First-principles data

We ran r²SCAN on NiAlSi [P3m1, no. 156] and found that its formation energy from the elements is -0.50 eV/atom. We ran r²SCAN on CsLiCa2Re2O10 [P4/nmm, no. 129] and found that its formation energy from the elements is -2.34 eV/atom. When Ni2GeSb [Pmma] is calculated with r²SCAN, the formation energy from the elements is -0.23 eV/atom. We ran r²SCAN on BaCuSi [C2/m] and found that its formation energy from the elements is -0.38 eV/atom. We ran r2SCAN+rVV10 on TlGd4Al3Ta2O16 [Pc, no. 7] and found that its formation energy from the elements is -3.39 eV/atom. We ran r²SCAN on titanium orthosilicate [F-43m, no. 216] and found that its formation energy from the elements is -3.09 eV/atom. When ZrZn3Al2 [P4/mmm, no. 123] is calculated with LDA, the formation energy from the elements is -0.30 eV/atom. When KSrZnSiC6 [P-6m2, no. 187] is calculated with r²SCAN, the formation energy from the elements is -0.15 eV/atom. We ran r²SCAN on YCo2Si4 [R-3m] and found that its formation energy from the elements is -0.62 eV/atom. When Zr8Rh4PdCu3Sn8 [P-4, no. 81] is calculated with r²SCAN, the formation energy from the elements is -0.74 eV/atom. When Ac2TeSe [R-3m] is calculated with r2SCAN+rVV10, the formation energy from the elements is -1.97 eV/atom. When Li6Ca3MgP2N8 [Pm, no. 6] is calculated with r²SCAN, the formation energy from the elements is -1.00 eV/atom. When IrAu7Zn8Sn8 [P-42m, no. 111] is calculated with r²SCAN, the formation energy from the elements is -0.17 eV/atom. We ran PBE0 on MgBe2(PO4)2 [P-3, no. 147] and found that its formation energy from the elements is -2.69 eV/atom. When silicon carbide [Aem2, no. 39] is calculated with HSE06, the formation energy from the elements is -0.23 eV/atom. When SiC (F-43m) is measured, the formation enthalpy is -73.1 kJ/mol, or -0.379 eV per atom (give or take 0.033, at 298 K). When Ra2CeOsO6 [P6_3/mmc, no. 194] is calculated with r²SCAN, the formation energy from the elements is -2.65 eV/atom. When Fe3Rh2Al [Cmmm, no. 65] is calculated with r²SCAN, the formation energy from the elements is -0.39 eV/atom. We ran r²SCAN on HfTa2Nb2W12Os2 [Cmmm] and found that its formation energy from the elements is -0.17 eV/atom. When NaFeAs2O7 [P-1] is calculated with r2SCAN+U, the formation energy from the elements is -1.63 eV/atom. We ran r²SCAN on Ca3Cd2As2Se2 [Pnnm, no. 58] and found that its formation energy from the elements is -1.27 eV/atom. When Hf2Ru4SnGe [P4/mmm, no. 123] is calculated with r²SCAN, the formation energy from the elements is -0.68 eV/atom. We ran r²SCAN on Mg5Hf13N16 [P2/m, no. 10] and found that its formation energy from the elements is -1.69 eV/atom. We ran r2SCAN+rVV10 on Al2O2(CN2) [Cmc2_1, no. 36] and found that its formation energy from the elements is -1.81 eV/atom. We ran HSE06 on GaCrO4 [Cmcm, no. 63] and found that its formation energy from the elements is -1.63 eV/atom.